DFT results

HgCdO<sub>2</sub>(11-20) surface in R-3m, thickness t = 3.5 Å | LDA | EA 4.37 eV
CoMgAs(110) surface in Pnma, thickness t = 6.7 Å | r²SCAN (remark: doubtful) | mean nearest-neighbour (NN) spacing 2.406 Å | extent of the slab's atomic coordinates along the surface normal 6.673 Å | separation of the closest pair of atoms 2.221 Å
PtPdSi in P4/nmm | HSE | calculated bandgap energy 0.00 eV
Al<sub>2</sub>NiTi in P3m1, platinum substituting for nickel (Pt<sub>Ni</sub>), 1 in every 9 substituted | GGA-PBEsol | near-Fermi-level density of states (DOS, window half-width ≈ 0.4 eV) 0.666 states/eV per atom
Rh<sub>3</sub>Ca<sub>2</sub>P in R-3m, neutral calcium antisite on the rhodium site (Ca<sub>Rh</sub>), 24-atom supercell, elemental reference states | WC (remark: doubtful: it includes the strain energy of another functional's geometry) | E<sub>f</sub> 1.76 eV
stishovite (silicon dioxide) | GGA-PBEsol | calculated bandgap energy 5.37 eV; vs experiment: optical gap 8.75 eV (single crystal, 290 K, optical absorption threshold)
Mo<sub>3</sub>NbSe<sub>6</sub>Te<sub>2</sub> in P3m1, neutral molybdenum antisite on the selenium site (Mo<sub>Se</sub>) (site 4 of 6), simulation box of 36 atoms | HSE (remark: doubtful: the cells may differ in a second way, such as a distortion that only some of them made, so their differences needn't come from the stated change) | near-Fermi-level density of states (DOS, window half-width ≈ 0.4 eV) 0.110 states/eV per atom
Ca2Mg5Y in I4/mmm, (100) surface, 10.7 Å film | r2SCAN+D3(BJ)-ATM | surface energy 0.84 J/m2
SrLi<sub>4</sub>As<sub>2</sub>(11-20) surface in R-3m, thickness t = 10.9 Å | r²SCAN | surface energy 0.85 J/m2
Fe<sub>3</sub>Mn<sub>13</sub> in Amm2 | GGA-PBEsol (remark: doubtful: two programs disagree under PBEsol) | near-Fermi-level density of states (DOS, window half-width ≈ 0.4 eV) 1.230 states/eV per atom
Al<sub>2</sub>Au<sub>2</sub>Y in I4/mmm, neutral yttrium-site vacancy (V<sub>Y</sub>), simulation box of 25 atoms | r²SCAN | near-Fermi-level density of states (DOS, window half-width ≈ 0.4 eV) 0.463 states/eV per atom
Cu<sub>2</sub>Ir<sub>5</sub> in Immm | HSE | calculated bandgap energy 0.00 eV
Sn<sub>2</sub>Zn<sub>2</sub>SiGeO<sub>10</sub> in C2 | SevenNet-0 (machine-learned potential) | highest phonon frequency at q = 0 for the cell used in the calculation 895.0 cm-1 | mixing enthalpy with respect to C2/c ZnSnGeO<sub>5</sub> and C2/c ZnSnSiO<sub>5</sub> 3.471 meV atom⁻¹
Y2VIr3 in R-3m, neutral Ir-on-V antisite, 24-atom cell | r2SCAN+SOC | near-Fermi-level density of states (DOS, window half-width ≈ 0.4 eV) 0.628 states/eV per atom
BiIn<sub>2</sub>Se<sub>4</sub> in Imma, germanium substituting for indium (Ge<sub>In</sub>) (6-fold site), 1 in every 8 substituted | r2SCAN+rVV10+SOC (remark: doubtful: it includes the strain energy of another functional's geometry) | substitutional energy 0.80 eV
PtPd3 in I4/mmm, (100) surface, 7.8 Å film | HSE (remark: doubtful: it includes the strain energy of another functional's geometry) | surface energy 1.56 J/m2
PbSr<sub>4</sub>S<sub>5</sub>(110) surface in I4/m, thickness t = 20.0 Å | GGA-PBEsol | EA 1.72 eV
indium(III) antimonide in P3m1, arsenic substituting for indium (As<sub>In</sub>), 1 in every 18 substituted | HSE | calculated largest E<sub>g</sub> near the Fermi energy 0.391 eV | calculated HOMO-LUMO gap 0.391 eV | net magnetic moment of the simulation cell (spin only) 0.000 Bohr magnetons | largest local magnetic moment (spin contribution) 0.000 Bohr magnetons; vs experiment: undoped InSb (zinc blende, F-43m): band gap 0.24 eV
CaLa2ZrO6 in P21/c, (010) surface, 9.0 Å film | r2SCAN+D3(BJ)-ATM | calculated bandgap energy 3.75 eV
Ni<sub>3</sub>IrSi<sub>4</sub> in R3 | r²SCAN | lattice parameter a 6.424 Å | unit-cell edge length c 7.861 Å
Pd<sub>6</sub>TaTe in P4/mmm, neutral tellurium-site vacancy (V<sub>Te</sub>), 32-atom supercell, elemental reference states | HSE (remark: doubtful: it includes the strain energy of another functional's geometry) | E<sub>f</sub> 1.80 eV
Cr<sub>3</sub>V(001) surface in Cmcm, thickness t = 4.0 Å | LDA | near-Fermi-level density of states (DOS, window half-width ≈ 0.2 eV) 1.399 states/eV per atom
InBi<sub>3</sub>S<sub>6</sub> in Cm, phosphorus substituting for sulfur (P<sub>S</sub>) (site 3 of 6), 1 in every 18 substituted | LDA | calculated largest E<sub>g</sub> near the Fermi energy 0.558 eV | calculated HOMO-LUMO gap 0.000 eV
Al<sub>4</sub>CuNi<sub>5</sub>(110) surface in P4/mmm, thickness t = 8.1 Å | HSE | calculated bandgap energy 0.00 eV
Heusler SnPd<sub>2</sub>Sc in Fm-3m | LDA (remark: doubtful: it includes the strain energy of another functional's geometry) | enthalpy of formation -0.91 eV atom⁻¹
TiNb in I4/mmm, (110) surface, 4.9 Å film | vdW-DF2 (remark: doubtful: it includes the strain energy of another functional's geometry) | surface energy 1.64 J/m2
SnVO<sub>2</sub> in R-3m | HSE03 | largest local magnetic moment (spin contribution) 1.690 Bohr magnetons
Au<sub>2</sub>VNb<sub>2</sub> in I4/mmm | PET-OMAD-S (machine-learned potential) | volume 16.4 Å^3/atom
chalcopyrite zinc germanium diarsenide, tantalum substituting for germanium (Ta<sub>Ge</sub>), 10% Ta-doped | HSE | calculated largest E<sub>g</sub> near the Fermi energy 0.887 eV | calculated HOMO-LUMO gap 0.887 eV | net magnetic moment of the simulation cell (spin only) 1 Bohr magnetons | largest local magnetic moment (spin contribution) 0.562 Bohr magnetons; vs experiment: undoped ZnGeAs2 (I-42d): band gap 1.16 eV (thermal gap, extrapolated to 0 K, conductivity)
Nb<sub>3</sub>ZrMg<sub>4</sub>N<sub>8</sub> in R-3m, lead substituting for niobium (Pb<sub>Nb</sub>), 1 in every 6 substituted | HSE | near-Fermi-level density of states (DOS, window half-width ≈ 0.4 eV) 0.203 states/eV per atom
Ni<sub>4</sub>ZrP<sub>2</sub> in P4<sub>2</sub>/mnm | GGA-PBEsol | volume 11.9 Å^3/atom
Al<sub>2</sub>AgCo(100) surface in I-4m2, thickness t = 11.0 Å | LDA | work function 4.17 eV